Computed values

Compound  Symmetry  Case  Method  Remark  Volume [Å³ per atom]  measured
Nb2Fe3Al  #123  -  PET-OMat-S (machine-learned potential)  -  14  -
CsRbLa2O4  #187  under uniaxial strain of -1% in the [1-100] direction  r²SCAN  -  20  -
ZrTi5Fe4Cu2  #139  -  MACE-MPA-0 (machine-learned potential)  -  14  -
SrCaPb  Pnma  -  DFT-LDA  -  33  volume = 35.84 Å³/atom (diffraction)
Y6In3O2  #139  under biaxial strain of +1.6% in the (001) plane  GGA-PBEsol  -  24  -
yuanjiangite (SnAu)  -  -  HSE  -  23  volume = 22.35 Å³/atom (diffraction)
Ag8Li  P-3m1  -0.75% uniaxial strain along [0001]  CHGNet 0.3.0 (machine-learned potential)  -  18  -
Zr3InN2  P63/mmc  at 12 GPa  GGA-PBEsol  -  14  -
niobium monosulfide (NbS)  #187  under biaxial strain of +1.5% in the (0001) plane  GGA-PBEsol  -  15  unstrained NbS (P-6m2): volume = 15.55 Å³/atom (diffraction)
BaSrFe2O6  P4/mmm  spins parallel  GGA-PBEsol  -  11  -
RbRuS2  #15  at 3 GPa  r²SCAN  -  24  -
Zr2TiWSi4  Pm  +2.25% biaxial strain in the (001) plane  r²SCAN  -  16  -
ordered Sn0.2Si0.8  #141  -  GFN1-xTB (tight binding)  -  24  -
Fe2Co3Ge  #164  -  DFT-LDA  -  11  -
beta-oxygen  #166  -  r2SCAN+D3(BJ)  doubtful  17  -
BaCu2TiS4  #23  at 1.5 GPa  GGA-PBEsol  -  21  -